First-principles data

Tl$_{4}$ZrO$_{4}$ in I$\bar{4}$, No. 82 | HSE06 | theoretical band gap: 2.56 eV
FeOCl-type TiNI | HSE06+D3 | volume: 19.7 Å³ per atom; vs experimental value: volume 20.68 Å³/atom (diffraction)
NiIr$_{5}$Si$_{2}$ in I422, No. 97 | r²SCAN | largest atomic moment: 0.61 μB | magnetisation: 0.09 T | size of the spin polarisation at Fermi level: 32 % | lead of parallel spins over the best other order: 17 meV per magnetic atom
Gd$_{2}$Ni in Pnma, No. 62 | PBE | formation energy: -0.27 eV per atom
Na$_{2}$MnSnSe$_{4}$ in I$\bar{4}$, No. 82 | r²SCAN | density: 3.81 g/cm³ | energy above competing phases: 0 meV/atom | cohesive energy: 3.28 eV/atom
La$_{2}$NiCrO$_{6}$ in P2$_{1}$/c, No. 14 | r²SCAN | density: 6.87 g/cm³ | cohesive energy: 6.14 eV/atom
Na$_{4}$FeO$_{4}$ in P$\bar{1}$, No. 2 | r²SCAN | largest atomic moment: 2.84 μB | magnetisation: 0.00 T | lead of parallel spins over the best other order: -7 meV per magnetic atom; vs experimental value: ordered moment 3.36 μB (for Fe, 2 K, neutron powder diffraction)
HfOS in P3m1 | HSE06 | theoretical band gap: 3.07 eV
MnV$_{2}$O$_{7}$ in P2$_{1}$/c, No. 14 | r2SCAN+U | density: 3.05 g/cm³ | energy above competing phases: 25 meV/atom
Nb6InSn in F4132 | PBE | theoretical band gap: 0.00 eV
CsZnSbTe in P4/nmm, No. 129 | PBE | formation energy: -0.38 eV per atom
Rb$_{2}$FeO$_{4}$ in Pnma, No. 62 | r²SCAN | volume: 18.2 Å³ per atom